Task: estimate the r2SCAN linear response, Monte Carlo result for tetragonal TiTc2O6 (P42/mnm, no. 136).
Answer: Néel point calculated by the linear-response method 237 K

Q: What does r2SCAN+U linear response, Monte Carlo give for K2NiCoCl6 (P4/mmm) (transition: Néel)?
A: The Néel point calculated by the linear-response method is 267 K.

Task: estimate the r2SCAN linear response, Monte Carlo result for hexagonal KVBr3 (P63/mmc, no. 194).
Answer: Néel point calculated by the linear-response method 59 K

Q: What does r2SCAN linear response, Monte Carlo give for high-temperature tetragonal La2NiO4?
A: The Néel point calculated by the linear-response method is 264 K.
When La2NiO4 (Cmce) is measured, the Néel temperature is 320 K (roughly, in a field of 1 T, by SQUID magnetometry, on a single crystal).

Q: What does r2SCAN linear response, Monte Carlo give for monoclinic VPS3 (C2/m, no. 12) (transition: Néel)?
A: The Néel point calculated by the linear-response method is 359 K.

Q: What does r2SCAN linear response, Monte Carlo give for β-FeSe (P4/nmm, no. 129)?
A: The Néel point calculated by the linear-response method is 243 K.

Q: What does r2SCAN linear response, Monte Carlo give for MnCuP (P4/nmm)?
A: The Néel point calculated by the linear-response method is 937 K.

Q: What does r2SCAN linear response, Monte Carlo give for RbPbBiFe2S6 (C2/m)?
A: The Néel point calculated by the linear-response method is 586 K.

Q: What does PBE linear response, Monte Carlo give for rhombohedral Ni2TiTcO6 (R-3, no. 148) (transition: Néel)?
A: The Néel point calculated by the linear-response method is 473 K.

Q: What does r2SCAN linear response, Monte Carlo give for Nd2Cu2O5 (Pbam)?
A: The Néel point calculated by the linear-response method is 249 K.

Task: estimate the r2SCAN linear response, Monte Carlo result for tetragonal FeTaO4 (I41md, no. 109) (transition: Néel).
Answer: Néel point calculated by the linear-response method 287 K
Experimentally, FeTaO4 (P42/mnm) has a Néel temperature of 180 K.

Q: What does PBE+U linear response, Monte Carlo give for tetragonal K2CoPdF6 (P4/m, no. 83) (transition: Néel)?
A: The Néel point calculated by the linear-response method is 351 K.

Task: estimate the r2SCAN linear response, Monte Carlo result for LaBi3Fe4O12 (R3c).
Answer: Néel point calculated by the linear-response method 660 K

Task: estimate the PBE linear response, Monte Carlo result for K2MnP (P4/nmm) (transition: Néel).
Answer: Néel point calculated by the linear-response method 295 K

Q: What does PBE+U linear response, Monte Carlo give for Mg3NiO4 (Pm-3m) (transition: Néel)?
A: The Néel point calculated by the linear-response method is 337 K.

Q: What does PBE linear response, Monte Carlo give for hexagonal Lu2Fe3Si (P63/mmc, no. 194) (transition: Néel)?
A: The Néel point calculated by the linear-response method is 619 K.